Computed values

r2SCAN gives InAl2N3 [#9] a rms displacement at 298 K (In, a) of 0.063 Å, a rms displacement at 298 K (In, b) of 0.062 Å, a rms displacement at 298 K (In, c) of 0.064 Å, a rms displacement at 298 K (Al, a) of 0.059 Å, a rms displacement at 298 K (Al, b) of 0.058 Å and a rms displacement at 298 K (Al, c) of 0.060 Å.
r2SCAN predicts that Sr2ScIrO6 [#12] has a nearest neighbours (Ir–O) of 1.95 Å, a nearest neighbours (Sc–O) of 2.07 Å and a nearest neighbours (Sr–O) of 2.56 Å.
HSE06 with spin–orbit coupling gives electrons in Zn(HSO4)2 [P21/c] a Seebeck coefficient at 600 K (doping 1e+18 per cm³) of -505 μV/K, a Seebeck coefficient at 600 K (doping 1e+19 per cm³) of -309 μV/K and a Seebeck coefficient at 600 K (doping 1e+20 per cm³) of -132 μV/K.
r2SCAN+U predicts that Sr2CoTaO6 [#225] (evaluated at temperature T = 300 K) has a cubic forces at classical thermal displacements percent of harmonic of 13, a four phonon percent of heat carrying phonons scattering of 18 and a tunnelling percent of conductivity of 8.
r2SCAN+rVV10 and r2SCAN gives SnP2Se6 [R3] an elastic constant (C15) of 2.6 GPa.
r2SCAN gives Pb4ScSb3O13 [R3m] an energy above hull of 0.0 meV/atom, a cohesive energy of 4.66 eV/atom, a density of 8.10 g/cm³ and a formation energy with spin-orbit coupling of -1.746 eV/atom.
In the lab, BaV2O6 (C222) shows a formation enthalpy of -2280 kJ/mol (298 K, thermochemical tables). r2SCAN predicts that barium metavanadate [#12] has a formation energy of -2.77 eV/atom.
HSE06 with spin–orbit coupling predicts that In2F3 [#12] has a undoped carriers of each sign (900 K) of 1.9e+15 per cm³.
r2SCAN gives Ba2PrSbO6 [R-3] a thermal pressure at 300 K (a) of 2.5 MPa/K, a thermal pressure at 300 K (b) of 2.5 MPa/K and a thermal pressure at 300 K (c) of 4.3 MPa/K.
r2SCAN gives Y2HfN3 [#164] a superconducting temperature at other mu star (0.10) of 1.1 K and a superconducting temperature at other mu star (0.16) of 0.11 K.
r2SCAN gives CuBSe2 [#33] (remark: signs depend on the cell's orientation) an electrons' part of the Pockels coefficient (r13) of -0.39 pm/V, an electrons' part of the Pockels coefficient (r33) of 0.79 pm/V, an electrons' part of the Pockels coefficient (r51) of -0.38 pm/V, an electrons' part of the Pockels coefficient (r42) of -0.15 pm/V and an electrons' part of the Pockels coefficient (r23) of -0.17 pm/V.
r2SCAN gives Ca2AlSbO6 [#14] (evaluated at temperature T = 600 K) a cubic forces at classical thermal displacements percent of harmonic of 19, a four phonon percent of heat carrying phonons scattering of 12 and a tunnelling percent of conductivity of 21.
r2SCAN gives NaCuTe [P4/nmm] an energy above hull of 34 meV/atom, a cohesive energy of 3.00 eV/atom, a density of 5.26 g/cm³ and a formation energy with spin-orbit coupling of -0.576 eV/atom.
r2SCAN+rVV10 predicts that K3BS3 [#14] (evaluated at temperature T = 300 K) has a lattice thermal conductivity within one 100 nm grain (a) of 0.58 W/(m K), a lattice thermal conductivity within one 100 nm grain (b) of 0.65 W/(m K) and a lattice thermal conductivity within one 100 nm grain (c) of 0.59 W/(m K).
r2SCAN with spin–orbit coupling gives SiAsS [P-1] a undoped conductivity over relaxation time (900 K) of 0.00085 ×10¹⁸ per Ω m s.
r2SCAN+U gives ZnFeSi2O6 [#15] a rms displacement along one axis at 0 K (Zn) of 0.044 Å, a rms displacement along one axis at 0 K (Fe) of 0.043 Å, a rms displacement along one axis at 0 K (Si) of 0.041 Å and a rms displacement along one axis at 0 K (O) of 0.056 Å.